First-principles data

Crystal	Symmetry	Case	Functional	Remark	Result	experimental value
3C-SiC (110) surface	F-43m, No. 216	H-terminated 9.3 Å slab	PBEsol+D3	-	ionization potential 5.05 eV	-
orthorhombic TiAlAs (010) surface	Fdd2, No. 43	11.1 Å slab	revPBE	-	E_vac − EF 3.75 eV	-
rhombohedral HgZnSeTe	R3m, No. 160	indium replacing zinc, site fraction 1/7	GGA-PBE	-	ΔE_sub 0.43 eV	-
Ag2In5	-	(001) film, about 7 Å thick ({210} on the underlying cubic axes), with Au for the outermost In	r²SCAN	doubtful	density of states within about 0.2 eV of the Fermi energy 0.346 states/eV per atom	-
bcc Fe (001) surface	-	21.2 Å slab	GGA-PBE	-	E_vac − EF 3.88 eV	work function = 4.67 eV ((001) face)
trigonal GaAlP2 (11-20) surface	P3m1, No. 156	3.8 Å slab	r²SCAN	-	conduction band minimum below the vacuum level 3.70 eV	-
zinc-blende SiGe	F-43m	(110) surface, 6.0 Å film, hydrogen-capped	PBE0@PBE	-	ionization potential 5.48 eV	-
t-HfO2 (100) surface	-	10.8 Å slab	PW91	doubtful: it includes the strain energy of another functional's geometry	surface energy σ 1.31 J/m2	-
orthorhombic GaAl5As6	Pmm2, No. 25	tin replacing arsenic (site 2 of 4), site fraction 1/12	PBE+D3(BJ)	doubtful: it includes the strain energy of another functional's geometry	ΔE_sub 1.96 eV	-
trigonal ScAl2N3	P-3m1, No. 164	-	r2SCAN0	-	calculated largest energy gap near the Fermi level 4.195 eV; calculated highest occupied to lowest unoccupied eigenvalue gap 4.195 eV	-
monoclinic Ge2SiN4 (010) surface	P21/m, No. 11	6.1 Å slab	LDA	-	ionization potential 6.29 eV	-
tetragonal YB2C2	P4/mbm, No. 127	scandium replacing yttrium, site fraction 1/8	r²SCAN	-	ΔE_sub 0.56 eV	-